| crystal | space group | theory | remark | formation energy from the elements [eV per atom] | experiment |
|---|---|---|---|---|---|
| Ti₃MoSi₈ | P2/m | PET-OMAD-S (machine-learned potential) | - | -0.51 | - |
| HfVS₄ | P6̄m2 | PBE+D3(BJ) | - | -1.16 | - |
| WMo₃Te₈ | P6̄m2 | optB88-vdW | doubtful: it includes the strain energy of another functional's geometry | -0.12 | - |
| C15 ZrMo2 | Fd-3m | PET-OMat-S (machine-learned potential) | - | -0.13 | formation enthalpy = -17.4 kJ/mol (powder, high-temperature direct synthesis calorimetry) |
| V₂IrIn₃ | P6₃/mmc | PBE | - | 0.34 | - |
| MgGeN₂ | P3m1 | PW91 | - | -0.50 | - |
| ScTaSb₂Cl₂ | P2/m | r2SCAN+D3(BJ) | - | -0.78 | - |
| PtNiGeSi | Pm | r2SCAN+rVV10 | doubtful: it includes the strain energy of another functional's geometry | -0.46 | - |